formula & symmetry & system & method & result & measured \\
\hline
YSc3Sb4 & R-3m & - & DFT (r2SCAN) & density of states within about 0.2 eV of the Fermi level 0.140 states/eV per atom & - \\
Al₄TiC₄ & P-3m1, trigonal & +3% uniaxial strain along [1-100] & DFT (PBE) & mean transverse strain -0.726 % & - \\
Be₃MgO₄ & I-42m, tetragonal & -1% biaxial strain in the (100) plane & PBE+D3(BJ) & energy relative to the unstrained cell 1.382 meV/atom; mean in-plane stress, positive in tension -2.829 GPa & - \\
cuprite-type Ag₂O & - & -0.8% uniaxial strain along [110] & DFT (PBE) & volume 18.5 Å³/atom & unstrained Ag2O (Pn-3m): volume 17.98 Å³/atom (diffraction) \\
cristobalite-like BPO₄ & - & +1% uniaxial strain along [100], other dimensions held & r²SCAN+D4 & electron effective mass 0.56 m_e & - \\
ordered Cd₀.₈Zn₀.₂Se & I-4m2, tetragonal & - & DFT (r2SCAN) & electron effective mass 0.10 m_e & - \\
La2Y2N3F3 & Pm & - & BLYP & computed smallest direct gap 2.230 eV & - \\
ordered In₀.₅Al₀.₅P & P3m1, trigonal & +3% uniaxial strain along [1-100] & DFT (PBEsol) & volume 23.1 Å³/atom & - \\